Calculated properties

Calculations on HgMg3S2Se2 (Cmm2) with HSE06@PBE yield a calculated E_g^dir of 2.485 eV. With PW91, we obtain for O₆PbSrTiZr (Pmm2, No. 25) a calculated E_g^dir of 2.663 eV. With PBE0@PBE, we obtain for ordered Cd₀.₂₅Zn₀.₇₅S₀.₇₅Se₀.₂₅ (P3m1, No. 156) (+1.5% equibiaxial strain in (0001)) a calculated E_g^dir of 3.204 eV. Calculations on Li₆MoO₈Si (Pm, No. 6) (-1.5% equibiaxial strain in (001)) with PBE0@PBE yield a calculated E_g^dir of 5.396 eV. Calculations on monoclinic BiO₃Sr (under biaxial strain of +4.5% in the (001) plane, other dimensions fixed) with HSE06@PBE yield a calculated E_g^dir of 1.689 eV. Calculations on a freestanding sheet of S₃Sb₂ (uniaxially strained in-plane by +2%, normal to a shortest lattice vector) with PBEsol yield a calculated E_g^dir of 1.356 eV. Calculations on MgS₃Zn₂ (P3m1, No. 156) with LDA (VWN) yield a calculated E_g^dir of 2.147 eV. With LDA, we obtain for a freestanding sheet of OSn (uniaxial ε = +4.8% along the shortest lattice translation) a calculated E_g^dir of 3.128 eV. With PBE, we obtain for ordered Ge₀.₅Si₀.₅O₂ (P6₃, No. 173) (-1% equibiaxial strain in (0001)) a calculated E_g^dir of 4.308 eV. With GW (G0W0 from PBE), we obtain for SSe₂Y₂ (P-6m2, No. 187) a calculated E_g^dir of 2.844 eV. Calculations on ordered Ge₀.₇₅Si₀.₂₅ (P3m1, No. 156) (-1.5% equibiaxial strain in (0001)) with GFN1-xTB (tight binding) (remark: doubtful: the gap is so narrow that the bands may be crossed or inverted) yield a calculated E_g^dir of 0.662 eV. Calculations on ordered MoS₁.₅Se₀.₅ (P3m1, No. 156) with PBE0@PBE yield a calculated E_g^dir of 2.474 eV. Calculations on Ga3PAs2 (P3m1) (-1% uniaxial strain along [1-100]) with HSE06@PBE yield a calculated E_g^dir of 1.452 eV. Calculations on AgBr₂Cu (P-4m2, No. 115) with HSE03 yield a calculated E_g^dir of 1.945 eV. Calculations on B₂GaN₂P (P3m1, No. 156) (under an applied pressure of 5 GPa) with GW (G0W0 from PBE) yield a calculated E_g^dir of 2.527 eV. Experiment gives GaTe0.5Se0.5 (alloy, monoclinic, C2/m) a band gap of 1.8 eV (nanostructure, photoluminescence). With PBE0@PBE, we obtain for ordered GaTe₀.₅Se₀.₅ (R3m, No. 160) (remark: doubtful: the step to a band edge, which was taken from another method's bands, may not hold here) a calculated E_g^dir of 1.101 eV.